Simulation summary

HSE06@PBE gives HfO6SnZn2 (R3, no. 146) (-0.5% uniaxial strain along [0001]) a calculated E_gap of 4.27 eV.
MACE-MPA-0+D3(BJ) (machine-learned potential) gives Na2O (P63/mmc) (at 0.5 GPa) an elastic tensor component C11 of 76.62 GPa, an elastic tensor component C12 of 101.5 GPa, an elastic tensor component C13 of 30.12 GPa, an elastic tensor component C33 of 45.16 GPa and an elastic tensor component C44 of 38.37 GPa.
PBEsol predicts that Se5Ta2 (Pmm2, no. 25) has a ρ_calc of 7.040 g/cc, a mean nearest-neighbour (NN) spacing of 2.458 angstrom, a unit-cell edge length a of 4.874 angstrom, a b-axis lattice constant of 9.266 angstrom, a c of 7.905 angstrom and a mean first-shell distance ⟨R⟩ for the Se site of 2.529 angstrom.
rigid-ion Morse (force field) gives MgZn3O4 (I-42m) (+3% biaxial strain in the (100) plane) (remark: without LO-TO splitting) an ω_max(Γ) of 628 cm⁻¹.
PBE gives AgTaO3 (Pm-3m) a calculated smallest direct gap of 2.215 eV.
PBE0@PBE predicts that AsIn3P2 (P6_3mc, no. 186) has a calculated smallest direct gap of 1.765 eV.
PBEsol gives CdSeTeZn (R3m, no. 160) a V/N of 22.5 Å³/atom.
r²SCAN gives Ba3O2Se (P-3m1, no. 164) a calculated smallest direct gap of 2.142 eV.
SevenNet-l3i5 (machine-learned potential) predicts that O6PbSnSr2 (P4/mmm, no. 123) has an elastic tensor component C44 of 29.47 GPa, a Poisson's ratio νH in the Hill approximation of 0.308, an isotropic aggregate VP of 5.328 km s⁻¹, a S-wave velocity of the polycrystalline material of 2.806 km s⁻¹ and a θD from the mean sound velocity of 379.8 K.
MACE-MPA-0 (machine-learned potential) gives AlBaGaTe4 (I222, no. 23) a Hill-averaged shear modulus GH of 13.37 GPa and a VRH Young's modulus of 32.65 GPa.
r²SCAN+D4 gives WZ aluminium arsenide (-1.2% uniaxial strain along [11-20]) a V/N of 22.5 Å³/atom. Experiment gives unstrained AlAs (F-43m) a volume of 22.67 Å³/atom (diffraction).
PBEsol predicts that AgCuN (P-6m2) has a DOS within ~0.2 eV of EF of 0.401 states/eV per atom and a Fermi-surface average of vF of 5.262 10⁵ m/s.
r²SCAN gives Cu4InGe (P-6m2) (remark: doubtful: it includes the strain energy of another functional's geometry) an E_f of 0.15 eV/atom.
rev-vdW-DF2 gives GeSe3Zn2 (P3m1, no. 156) a ρ_calc of 4.741 g/cc, a mean nearest-neighbour (NN) spacing of 2.503 angstrom, a unit-cell edge length a of 4.027 angstrom, a c of 10.98 angstrom and a mean first-shell distance ⟨R⟩ for the Se site of 2.527 angstrom.
PET-OMat-S (machine-learned potential) gives CuAu-ordered GaAlN2 (P-4m2) (+1.5% biaxial strain in the (110) plane) a strain energy of 4.271 meV/atom and an avg. in-plane stress (+ = tension) of 3.969 GPa.
PBEsol predicts that anatase titanium(IV) oxide (-2% biaxial strain in the (110) plane) has a unit-cell edge length a of 3.778 angstrom, a c of 9.372 angstrom, a ρ_calc of 3.970 g/cc, a mean nearest-neighbour (NN) spacing of 1.926 angstrom, a d_min(Ti–first shell) of 1.926 angstrom and a d_max from Ti to its first coordination shell of 1.969 angstrom. In experiments on unstrained TiO2 (I41/amd), a = 3.787, c = 9.547 Å (powder X-ray diffraction). In experiments on unstrained TiO2 (anatase, I41/amd), the density is 3.9 g/cm³.